Computed values

DD-PBE0 gives Lu_{Sc} in 2H-ScCuO₂ (5.56% Lu) a calculated largest gap near EF of 3.849 eV and a calculated E_LUMO − E_HOMO of 3.849 eV. In experiments on undoped ScCuO2 (phase not stated), the band gap is 3.5 eV.

HSE06 predicts that neutral V_{Se} (site 3 of 3) in monoclinic MgZn₇S₅Se₃ (Cm, #8) (32-atom cell) has a calculated largest gap near EF of 2.503 eV and a calculated E_LUMO − E_HOMO of 2.503 eV.

r2SCAN predicts that P_{N} in tetragonal InBN₂ (I4̄2d, #122) (1 in 16) has a calculated largest gap near EF of 1.607 eV and a calculated E_LUMO − E_HOMO of 1.607 eV.

LDA predicts that a neutral Zn vacancy (site 2 of 5) in MgZn5Se2Te4 (P3m1) (36-atom cell) has a calculated largest gap near EF of 0.576 eV and a calculated E_LUMO − E_HOMO of 0.000 eV.

HSE12s predicts that Ge_{B} in tetragonal SrCu₂B₂O₆ (I4/mcm, #140) (1 in 8) (remark: not the ground state) has a calculated largest gap near EF of 2.243 eV, a calculated E_LUMO − E_HOMO of 2.243 eV, a total spin moment per cell of 9 μB and a maximum atom-resolved spin moment of 0.834 μB.

HSEsol predicts that monoclinic YAgSSe (P2₁, #4) has a calculated largest gap near EF of 1.853 eV and a calculated E_LUMO − E_HOMO of 1.853 eV.

DSH gives monoclinic aluminum niobate a calculated largest gap near EF of 6.668 eV and a calculated E_LUMO − E_HOMO of 6.668 eV.

r2SCAN predicts that neutral V_{Au} in rhombohedral Rb₃K₂AuBi₂ (R3̄m, #166) (32-atom cell) (remark: doubtful) has a calculated largest gap near EF of 0.330 eV.

evGW@r2SCAN predicts that S_{O} (5-fold site) in hexagonal RbLiCrO₄ (P6₃, #173) (1 in 24) has a calculated largest gap near EF of 6.533 eV and a calculated E_LUMO − E_HOMO of 6.533 eV.

HSE06 predicts that Br_{Te} (site 4 of 4) in rhombohedral ordered Hg₀.₂₅Zn₀.₇₅Te (R3m, #160) (1 in 16) has a calculated largest gap near EF of 0.813 eV and a calculated E_LUMO − E_HOMO of 0.000 eV.

HSE06 gives layered antiperovskite Li₇O₂Br₃ (I4/mmm, #139) a calculated largest gap near EF of 5.952 eV and a calculated E_LUMO − E_HOMO of 5.952 eV.

HISS gives a two-dimensional (2D) nanosheet of HfTaS₃Se a calculated largest gap near EF of 0.667 eV and a calculated E_LUMO − E_HOMO of 0.000 eV.

PBEsol gives orthorhombic Cd₅ZnSe₅Te (Pmm2, #25) a calculated largest gap near EF of 0.374 eV and a calculated E_LUMO − E_HOMO of 0.374 eV.

rev-vdW-DF2 predicts that Ge_{P} in rhombohedral silver phosphate (R3c, #161) (1 in 8) has a calculated largest gap near EF of 0.452 eV and a calculated E_LUMO − E_HOMO of 0.000 eV.

HSE06 predicts that Na_{Zn} in LiNbO3-type zinc metatitanate (1 in 8) has a calculated largest gap near EF of 4.467 eV and a calculated E_LUMO − E_HOMO of 0.000 eV. Measurements on undoped ZnTiO3 (R-3) find a band gap of 3.1 eV.

HSE06 predicts that orthorhombic KCuHfS₃ (Cmcm, #63) has a calculated largest gap near EF of 1.688 eV and a calculated E_LUMO − E_HOMO of 1.688 eV. Experimentally, it has a band gap of 1.7 eV (powder, diffuse reflectance).

r2SCAN predicts that neutral V_{F} in rhombohedral Na₃MoO₃F₃ (R3, #146) (30-atom cell) has a calculated largest gap near EF of 2.800 eV and a calculated E_LUMO − E_HOMO of 0.441 eV.

HSE06 predicts that neutral V_{Zn} (next to 4 S) in rhombohedral CdZn₂S₂Se (R3m, #160) (24-atom cell) has a calculated largest gap near EF of 2.230 eV and a calculated E_LUMO − E_HOMO of 0.000 eV.

LDA predicts that orthorhombic PbN₃Br (Pnma, #62) has a calculated largest gap near EF of 2.491 eV and a calculated E_LUMO − E_HOMO of 2.491 eV.

r2SCANh predicts that monoclinic SnGe₆Se₃Te₄ (Cm, #8) has a calculated largest gap near EF of 0.644 eV and a calculated E_LUMO − E_HOMO of 0.644 eV.

GW (G₀W₀@r2SCAN) gives neutral V_{S} (site 2 of 3) in monoclinic CsGaS₃ (P2₁/c, #14) (40-atom cell) a calculated largest gap near EF of 4.700 eV and a calculated E_LUMO − E_HOMO of 4.700 eV. In experiments on CsGaS3 (P21/c), the optical gap is 2.78 eV (at an unstated temperature, by diffuse reflectance spectroscopy, on a powder).

HISS predicts that double perovskite Ca₂CoTeO₆ has a calculated largest gap near EF of 4.480 eV, a calculated E_LUMO − E_HOMO of 4.480 eV and a maximum atom-resolved spin moment of 2.721 μB. Experimentally, it has an ordered moment of 2.37 μB (for Co, 2.2 K, neutron powder diffraction).

HSE06 gives a neutral Cu interstitial in Pb4SnTe5 (Immm) (30-atom cell) a calculated largest gap near EF of 0.877 eV and a calculated E_LUMO − E_HOMO of 0.000 eV. Experimentally, Pb0.8Sn0.2Te (alloy, Fm-3m) has a band gap of 0.21 eV (300 K, p-type, near-surface region, from extrapolation of capacitance curve, electrolyte capacitance-voltage).

HSEsol predicts that neutral V_{O} (site 1 of 3) in monoclinic Sr₂CuP₂O₈ (C2/m, #12) (26-atom cell) (remark: not the ground state; doubtful) has a calculated largest gap near EF of 2.060 eV.